r2SCAN+rVV10 gives BaH6RbSc in P-6 a magnetic moment of 0.00 Bohr magnetons per atom.

r²SCAN gives BiAsO4 in I41/amd a static k value of 27.4.

HSE06, on the structure from r2SCAN+rVV10 gives aluminum phosphate in I-43d an ion-clamped dielectric constant from the HSE06 hybrid functional of 2.10. Experiment gives AlPO4 (P3221) an electronic permittivity of 2.32 (in the basal plane, optical value quoted from Weber's handbook).

HSE06 with spin-orbit coupling predicts that CGe2Y4 in I4/mmm has an energy gap Eg from HSE06 with spin-orbit interaction of 0.00 eV.